Simulation summary

orthorhombic Hf2O6Sn in Pbcn / r2SCANh / calculated least direct gap: 5.55 eV
Sr2MnSF4 in P63/mmc / r2SCAN+U / volume: 17.6 Å³ per atom
Na3PtAu2 in Cmcm / r2SCAN / density: 8.91 g/cm³ / cohesive energy: 2.97 eV/atom / states at Fermi level: 0.256 per eV per atom
rhombohedral AlCl6Fr3 in R-3c / DD-RSH-CAM with spin-orbit coupling / calculated excess of the least direct gap over the band gap by DD-RSH-CAM: 0.00 eV
Cs2AgAlC6 in Cm / r2SCAN / density: 2.98 g/cm³ / cohesive energy: 5.03 eV/atom
KCuNiF6 in F-43m / r2SCAN+U / net magnetic moment: 0.00 μB per atom
BiTeI in P3m1 / HSE06 with spin-orbit coupling / band gap by HSE06 with spin-orbit coupling: 0.44 eV
rhombohedral Ni2O6TeZn in R3 / HSE06 / calculated band gap: 3.02 eV
RbCd4As3 in P4/mmm / r2SCAN+rVV10 / formation energy: -0.33 eV per atom
tetragonal Br2Co in I-42d / r2SCAN / calculated least direct gap: 2.01 eV [lab value: Br2Co (P-3m1): band gap 3.0 eV (film, 1 layer, scanning tunnelling spectroscopy)]
tetragonal InSe in I4/mmm / HSE06 / calculated band gap: 0.13 eV [lab value: InSe (ε and β): band gap 1.25 eV (298 K, direct, approximate)]
double perovskite NiO6Sr2Te in C2/m / r2SCAN / largest atomic moment: 1.65 μB / magnetisation: 0.00 T / lead of parallel spins over the best other order: -32 meV per magnetic atom
rhombohedral NiO3Tc in R32 / r2SCAN+U / density: 6.49 g/cm³
tetragonal BeIn2Te4 in I-4 / rev-vdW-DF2 / density: 5.59 g/cm³ / energy above competing phases: -8 meV/atom
monoclinic PdRb4Sb2Zn in C2/m / r2SCAN with spin-orbit coupling / inversion energy by r2SCAN (negative if inverted): 1.29 eV
ScRhB4 in Cmmm / PBE / shear modulus: 146.6 GPa / Young's modulus: 362 GPa